Calculations on InTe (P-6m2) with PBE+D3(BJ) yield a computed band gap Eg of 0.19 eV. Experiment gives InTe (tetragonal TlSe-type, I4/mcm) a band gap of 0.4 eV (77 K, scanning tunnelling spectroscopy).
With DFT-LDA, we obtain for CdSnO₂ (P4mm) (at 1.5 GPa) a volume of 15.6 Å^3/atom.
Calculations on a sheet of Sn3V2O8 (+1.2% biaxial strain in its plane) with DFT (PBEsol) yield a computed Eg (direct) of 2.162 eV.
With DFT (PBE), we obtain for YFe₂ZnP₃ (Cmcm) a net spin moment of 0.00 μB per atom.